cadmium gallate spinel was studied in DFT-HSE06, where its theoretical least direct gap equals 3.50 eV and its theoretical band gap with spin-orbit coupling equals 3.40 eV. In experiments on it, the band gap is 3.5 eV (powder, diffuse reflectance). triclinic Bi8VSi7O28 (space group P1, triclinic) was studied in DFT-r2SCAN (remark: the magnetic order is undecided), where its net moment equals 0.02 μB per atom. trigonal ordered Hg0.8Cd0.2S (space group P3m1, trigonal) was studied in r2SCAN+rVV10, where its theoretical band gap equals 0.07 eV. monoclinic MnTaO4 (space group P2/c, monoclinic) was studied in DFT-HSE06, where its largest atomic moment equals 3.31 μB, its magnetisation equals 0.00 T and its lead of parallel spins over the best other order equals -2 meV per magnetic atom. Within DFT-r2SCAN, rhombohedral ordered Mg0.5Hg0.5O (space group R-3m, rhombohedral) (remark: no self-trapped carrier was found) is found to have an electron self-trapping energy of 0.00 eV. Within r2SCAN+U, rhombohedral barium orthovanadate (space group R-3m, rhombohedral) is found to have a net moment of 0.00 μB per atom. monoclinic Li3SrP2 (space group C2/m, monoclinic) was studied in DFT-r2SCAN, where its energy of the cheapest swap of two unlike atoms equals 2.40 eV. The (311) surface of MgCr2S4 (space group Fd-3m) was studied in the study of adsorption in HSE06 (starting from r2SCAN+rVV10's structures), where its adsorption energy of CO by HSE06 equals -0.64 eV.